DFT results

According to r2SCAN+U, beta-lanthanum scandium borate in R32 has a volume of 11.1 Å³/atom. As measured, LaSc3(BO3)4 (Cc) has a volume of 11.10 Å³/atom (diffraction). According to r2SCAN+U, with HSE06's ε∞, Na5Fe3Sb2O10 in P1 has a static dielectric constant of 14.4.